Computed values

Task: estimate the DFT-PBEsol result for ZrSi2-type hafnium disilicide.
Answer: lattice parameter a 3.652 Å, b-axis length 14.37 Å and unit cell dimension c 3.636 Å
In experiments on it, a = 3.677, b = 14.55, c = 3.649 Å (X-ray diffraction, on the paper's own axes).

Q: What does DFT (r2SCAN) give for a N atom occupying an O lattice site (4-fold site) in fergusonite yttrium niobate (6.25% N)?
A: The lattice parameter a is 7.060 Å, the b-axis length is 11.03 Å, the unit cell dimension c is 5.061 Å, the avg. dopant–NN distance is 1.971 Å and the change in average atomic volume is 0.640 %.

Task: estimate the rev-vdW-DF2 result for Sn2Mo2SSe7 (P3m1).
Answer: lattice parameter a 3.471 Å and unit cell dimension c 26.01 Å

Task: estimate the DFT-PBEsol result for InN (indium nitride) (F-43m).
Answer: lattice parameter a 4.989 Å, density ρ 6.891 g/cm^3, mean distance to the closest neighbouring atom 2.160 Å and In–neighbour distance averaged over the 4 closest atoms 2.160 Å
Experimentally, it has a = 4.98 Å (3C, 298 K) and a density of 6.97 g/cm³ (cubic, X-ray).

Q: What does DFT-PBE give for a W atom occupying a Ti lattice site (next to 2 C and 4 N) in Ti5CN4 (I4/m) (1 in 15)?
A: The lattice parameter a is 6.754 Å, the unit cell dimension c is 4.268 Å, the average of the 6 shortest interatomic distances from the doping site is 2.151 Å and the change in average atomic volume is 0.330 %.

Q: What does DFT (r2SCAN) give for the sodium tin nitride NaSnN (P63mc)?
A: The lattice parameter a is 3.333 Å and the unit cell dimension c is 10.86 Å.
Measurements on it find a = 3.331, c = 10.892 Å (220 K, diffraction).

Task: estimate the DFT (r2SCAN) result for Nb2CN (Imm2).
Answer: lattice parameter a 3.004 Å, b-axis length 5.721 Å and unit cell dimension c 5.204 Å

Q: What does DFT (r2SCAN) give for an O atom occupying a N lattice site in tantalum molybdenum nitride TaMoN2 (P63/mmc) (6.25% O) (remark: doubtful: the cells may differ in a second way, such as a distortion that only some of them made, so their differences needn't come from the stated change)?
A: The lattice parameter a is 2.905 Å, the unit cell dimension c is 11.49 Å, the average of the 6 shortest interatomic distances from the doping site is 2.284 Å and the change in average atomic volume is 0.503 %.

Task: estimate the r²SCAN+D3(BJ) result for an As atom occupying a Se lattice site (site 5 of 7) in W2Mo2SSe7 (Pm) (1 in 14).
Answer: lattice parameter a 5.701 Å, b-axis length 3.293 Å, unit cell dimension c 12.78 Å, average of the 3 shortest interatomic distances from the doping site 2.508 Å and change in average atomic volume -0.948 %

Task: estimate the DFT-PBEsol result for the strontium calcium oxide SrCa3O4 (C2/m).
Answer: lattice parameter a 11.40 Å, b-axis length 3.433 Å, unit cell dimension c 5.966 Å, density ρ 3.927 g/cm^3, mean distance to the closest neighbouring atom 2.382 Å and lattice angle β of the conventional cell 100.1 °

Q: What does DFT-PBE give for a C atom occupying a N lattice site (site 1 of 8) in GeSi5N8 (Pm) (1 in 16)?
A: The lattice parameter a is 7.770 Å, the b-axis length is 2.949 Å, the unit cell dimension c is 7.804 Å, the average of the 3 shortest interatomic distances from the doping site is 1.845 Å and the change in average atomic volume is 1.340 %.

Q: What does DFT-PBEsol give for Mg7Ge7CN13 (R3)?
A: The lattice parameter a is 7.903 Å and the unit cell dimension c is 14.88 Å.

Task: estimate the DFT-PBE result for a substitutional Sn atom in Nb (niobium) (1 in 32).
Answer: lattice parameter a 3.314 Å, average of the 8 shortest interatomic distances from the doping site 2.925 Å and change in average atomic volume 0.403 %

Q: What does DFT-PBEsol give for the potassium lanthanum tantalum oxide KLaTa2O6 (Cmmm)?
A: The lattice parameter a is 5.691 Å, the b-axis length is 5.693 Å and the unit cell dimension c is 7.986 Å.

Q: What does DFT (r2SCAN) give for a C atom occupying a N lattice site in hafnium titanium nitride HfTiN2 (P-3m1) (12.5% C)?
A: The lattice parameter a is 3.101 Å, the unit cell dimension c is 5.339 Å, the average of the 6 shortest interatomic distances from the doping site is 2.220 Å and the change in average atomic volume is 1.216 %.

Task: estimate the DFT-PBEsol result for a Sb atom occupying a Pb lattice site in lead germanide PbGe3 (P-4m2) (1 in 8).
Answer: lattice parameter a 4.226 Å, unit cell dimension c 6.048 Å, average of the 4 shortest interatomic distances from the doping site 2.674 Å and change in average atomic volume 0.179 %

Task: estimate the DFT-PBE result for α-quartz beryllium fluoride (P3121).
Answer: lattice parameter a 4.845 Å and unit cell dimension c 5.299 Å
As measured, it has a = 4.75, c = 5.188 Å (quartz type).

Task: estimate the DFT-PBEsol result for an O atom occupying a N lattice site (site 3 of 3) in Hf4Nb2CN5 (P-3m1) (5% O).
Answer: lattice parameter a 3.079 Å, unit cell dimension c 16.31 Å, average of the 6 shortest interatomic distances from the doping site 2.253 Å and change in average atomic volume 0.020 %

Q: What does DFT-PBEsol give for In2AsSb (P3m1)?
A: The lattice parameter a is 4.446 Å, the unit cell dimension c is 7.323 Å, the density ρ is 5.646 g/cm^3, the mean distance to the closest neighbouring atom is 2.687 Å and the Sb–neighbour distance averaged over the 4 closest atoms is 2.786 Å.

Task: estimate the DFT-PBEsol result for Cd3SSeTe (P3m1).
Answer: lattice parameter a 4.336 Å and unit cell dimension c 21.34 Å

Task: estimate the DFT (r2SCAN) result for a substitutional Sn atom in rhombohedral antimony (1 in 32).
Answer: lattice parameter a 4.326 Å, unit cell dimension c 11.65 Å, average of the 3 shortest interatomic distances from the doping site 2.940 Å and change in average atomic volume -0.582 %

Q: What does DFT-PBEsol give for Ag substituting for Fe in FeSb3 (Im-3) (1 in 8)?
A: The lattice parameter a is 9.094 Å, the average of the 6 shortest interatomic distances from the doping site is 2.710 Å and the change in average atomic volume is 1.749 %.

Q: What does DFT-PBEsol give for a substitutional Mn atom in hcp aluminum (P63/mmc) (1 in 48)?
A: The lattice parameter a is 2.825 Å, the unit cell dimension c is 4.671 Å, the average of the 12 shortest interatomic distances from the doping site is 2.775 Å and the change in average atomic volume is -1.115 %.

Task: estimate the r²SCAN+D3(BJ) result for a Sb atom occupying a Zr lattice site (site 1 of 2) in HfZr2S2Se2Te2 (C2) (1 in 6).
Answer: lattice parameter a 6.617 Å, b-axis length 11.58 Å, unit cell dimension c 6.334 Å, average of the 6 shortest interatomic distances from the doping site 2.815 Å and change in average atomic volume -0.634 %

Task: estimate the DFT-PBEsol result for a Pb atom occupying an In lattice site (site 2 of 4) in indium aluminum phosphide In4AlP5 (Cm) (1 in 12).
Answer: lattice parameter a 7.130 Å, b-axis length 4.112 Å, unit cell dimension c 17.04 Å, average of the 4 shortest interatomic distances from the doping site 2.680 Å and change in average atomic volume 1.621 %

Task: estimate the PBE+D3(BJ) result for SnSSe (Cm).
Answer: lattice parameter a 13.51 Å, b-axis length 3.752 Å, unit cell dimension c 8.755 Å, density ρ 5.306 g/cm^3, mean distance to the closest neighbouring atom 2.624 Å and lattice angle β of the conventional cell 103.5 °

Q: What does DFT-PBE give for a substitutional As atom (site 1 of 3) in open-framework silicon (Si24) (Cmcm) (1 in 36)?
A: The lattice parameter a is 3.901 Å, the b-axis length is 10.70 Å, the unit cell dimension c is 12.68 Å, the average of the 4 shortest interatomic distances from the doping site is 2.451 Å and the change in average atomic volume is 0.299 %.

Q: What does DFT (r2SCAN) give for PtPdGeSi (Pmn21)?
A: The lattice parameter a is 3.589 Å, the b-axis length is 5.724 Å, the unit cell dimension c is 6.092 Å, the density ρ is 10.67 g/cm^3, the mean distance to the closest neighbouring atom is 2.449 Å and the closest atom–atom distance is 2.421 Å.

Q: What does DFT-PBEsol give for the hafnium titanium nitride Hf2Ti3N5 (C2/m)?
A: The lattice parameter a is 10.16 Å, the b-axis length is 3.074 Å and the unit cell dimension c is 7.523 Å.

Q: What does DFT (LDA) give for MgSnSSe (R3m)?
A: The lattice parameter a is 3.924 Å and the unit cell dimension c is 19.50 Å.

Task: estimate the rev-vdW-DF2 result for CrAsBr (P3m1).
Answer: lattice parameter a 3.635 Å, unit cell dimension c 5.713 Å, density ρ 5.255 g/cm^3, mean distance to the closest neighbouring atom 2.480 Å and mean spacing of neighbouring layers 5.713 Å

Q: What does DFT-PBEsol give for a Co atom occupying a Si lattice site (site 2 of 3) in Si5C (I-4m2) (1 in 45)?
A: The lattice parameter a is 3.490 Å, the unit cell dimension c is 15.71 Å, the average of the 4 shortest interatomic distances from the doping site is 2.146 Å and the change in average atomic volume is -2.390 %.